compound & space group & case & method & calculated E$_{g}$ [eV] & lab value \\
\hline
CaI2 & Pnnm & +1.6% uniaxial strain along [010], other dimensions held & LDA & 3.1 & unstrained CaI2 (P-3m1): band gap = 6.0 eV \\
K2Na3Br5 & I4/mmm & on the lattice of K2Na3Cl5 & PBE & 4.6 & - \\
K$_{3}$CuCr$_{2}$O$_{8}$ & P-3m1 & - & HSE06 & 2.3 & - \\
Hf2TiCrN4 & P2/m & +3% biaxial strain in the (100) plane & PBE & 0.0 & - \\
TaV5N6 & P-6m2 & - & vdW-DF-cx & 0.0 & - \\
zinc-blende HfC & F-43m & -1.5% uniaxial strain parallel to [001] & HSE06@PBE & 0.9 & - \\
PbHgI$_{4}$ & P3m1 & - & optB88-vdW+U & 1.1 & - \\
HfTi3O8 & C2/m & - & GW (G0W0 from PBE) & 3.3 & - \\
HfVGeO$_{6}$ & P3m1 & under 10 GPa & r2SCAN+rVV10 & 0.0 & - \\
FeGe2 & Fmmm & -2% biaxial strain in the (110) plane & PBE & 0.0 & unstrained FeGe2 (I4/mcm): band gap = 0 eV (metallic, no gap) \\
rutile GeO2 & P42/mnm & -4.5% uniaxial strain along [001], other dimensions held & HSE06@PBE & 4.1 & unstrained GeO2 (rutile, P42/mnm): band gap = 4.68 eV (10 K, optical absorption) \\
RbCuTiN$_{2}$ & P-4m2 & +0.75% uniaxial strain parallel to [001] & LDA & 0.8 & - \\
ordered In$_{0.5}$Ga$_{0.5}$Se$_{0.75}$Te$_{0.25}$ & Fmm2 & shear strain of +5.4% between the [010] and [001] directions & PBEsol & 0.0 & - \\
ordered Ge$_{0.2}$Si$_{0.8}$C & R3m & under biaxial strain of +3% in the (0001) plane & GFN1-xTB (tight binding) & 2.2 & - \\
ZnSiO3 & C2/m & - & PBE & 2.6 & - \\
beta-cristobalite SiO$_{2}$ & I-42d & under 5 GPa & PBEsol & 6.2 & SiO2 (phase not stated) at ambient pressure: band gap = 8.8 eV \\
HfZr4O10 & R-3m & at 15 GPa & PBEsol & 3.5 & - \\
Cs2Ag4Cl4IBr & Pm & - & BLYP & 2.2 & - \\
Zn2PbGeO6 & R3 & on the lattice of Zn2SnGeO6 & HSE06@PBE & 2.0 & - \\
BN & Fmm2 & - & GW (G0W0 from PBE) & 4.9 & BN (phase not stated): band gap = 6.4 eV (300 K, indirect) \\
ScNbGe$_{2}$F$_{6}$ & Amm2 & same cell size and shape as ScNbSn$_{2}$F$_{6}$ & HSE06 & 0.0 & - \\
KFe$_{2}$BiAs & I4mm & +2.25% biaxial strain in (100), no Poisson relaxation & PBEsol & 0.0 & - \\
cubic K$_{2}$SiF$_{6}$ & - & -1.6% uniaxial strain parallel to [001] & HSE06@PBE & 9.5 & unstrained K2SiF6 (Fm-3m): optical gap = 9.6 eV (powder, 7.3 K, exciton peak in synchrotron VUV luminescence excitation spectrum) \\
TiSiO$_{4}$ & C2 & under biaxial strain of +1% in the (001) plane & HSEsol & 5.4 & - \\
ordered Ge$_{1.5}$Si$_{1.5}$N$_{4}$ & Imm2 & -3% uniaxial strain parallel to [100] & PBE & 2.3 & - \\
ordered ZnSn$_{0.5}$Si$_{0.25}$Ge$_{0.25}$O$_{3}$ & R3 & - & PBE+D3(BJ) & 1.5 & - \\
ordered GeSe$_{0.5}$Te$_{0.5}$ & Pmn2$_{1}$ & shear strain of +2.25% between the [001] and [010] directions & HSE06@PBE & 0.8 & - \\
ordered In$_{0.25}$Ga$_{0.25}$Al$_{0.5}$N & P-42m & - & GW (G0W0 from PBE) & 3.1 & - \\
TaSi$_{2}$ & I4/mmm & - & PBEsol & 0.0 & TaSi2 (P6422): band gap = 0 eV (a metal, no gap) \\
IrRh$_{2}$Al$_{3}$ & C2/m & -3.6% biaxial strain in (001), no Poisson relaxation & PBEsol & 0.0 & - \\
InAl$_{5}$N$_{6}$ & P31m & - & PBE+D3(BJ) & 3.0 & - \\
GeInSbTe4 & - & sheet & PBE & 0.4 & - \\